{"formula": "LaCu2F6", "sg": "C2/m", "case": "(110) surface, 7.4 Å film", "xc": "r2SCAN", "largest spin moment on one atom [μB]": 0.476}
{"formula": "ordered Cs0.5K0.5NaTe", "sg": "P4mm", "case": "neutral vacant Na site, 24 atoms/cell", "xc": "LAK", "largest spin moment on one atom [μB]": 0.156}
{"formula": "A-type yttrium sesquioxide", "sg": "P-3m1", "case": "substitutional Mo impurity at the Y site, on 1 of 12 sublattice sites", "xc": "PBEsol", "remark": "doubtful: two programs disagree under PBEsol", "largest spin moment on one atom [μB]": 2.294}
{"formula": "Cr2YSrO8", "sg": "I-4m2", "case": "neutral vacant O site (site 2 of 2), 36 atoms/cell", "xc": "PBEsol", "remark": "doubtful", "largest spin moment on one atom [μB]": 1.555}
{"formula": "CuZrF6 (copper(II) hexafluorozirconate)", "sg": "C2/m", "case": "(001) face, thickness t = 12.4 Å", "xc": "mBEEF", "largest spin moment on one atom [μB]": 0.833}
{"formula": "UPO4Cl", "sg": "Cmcm", "xc": "r2SCAN", "largest spin moment on one atom [μB]": 1.991}
{"formula": "galena (lead monosulfide)", "case": "substitutional Re impurity at the Pb site, on 1 of 16 sublattice sites", "xc": "r2SCAN", "largest spin moment on one atom [μB]": 2.699}
{"formula": "YbVO4", "sg": "I41/amd", "xc": "PBEsol", "remark": "4f levels left out; 4f moments left out", "largest spin moment on one atom [μB]": 0.000}
{"formula": "spinel GeCu2O4", "sg": "I41/amd", "observed": "ordered moment = 0.89 μB (for Cu, roughly, at 2 K, by neutron diffraction, on a powder)", "xc": "r2SCAN+rVV10", "remark": "not the ground state", "largest spin moment on one atom [μB]": 0.696}
{"formula": "VRb2F5", "sg": "Immm", "xc": "r2SCAN", "largest spin moment on one atom [μB]": 1.866}
{"formula": "WMnGa2O8", "sg": "Cmmm", "xc": "N12", "largest spin moment on one atom [μB]": 2.587}
{"formula": "MnZn2N3", "sg": "Cmc21", "xc": "HISS", "remark": "not the ground state", "largest spin moment on one atom [μB]": 2.079}